half-Heusler NiLuSb; AM05; V/N: 19.5 A^3/atom; vs measured: volume = 20.04 Å³/atom (diffraction)
chalcopyrite copper indium selenide; PBEsol; V/N: 24.1 A^3/atom; vs measured: volume = 24.30 Å³/atom (293 K, diffraction)
trimagnesium diarsenide (Pn-3m), +1.6% biaxial strain in the (001) plane; PET-OMat-S+D3(BJ) (machine-learned potential); V/N: 23.5 A^3/atom; vs measured: unstrained Mg3As2 (Pn-3m): volume = 22.70 Å³/atom (diffraction)
Al2In3Sc2N7 (R3m), +1.5% uniaxial strain along [0001]; PBEsol; V/N: 11.1 A^3/atom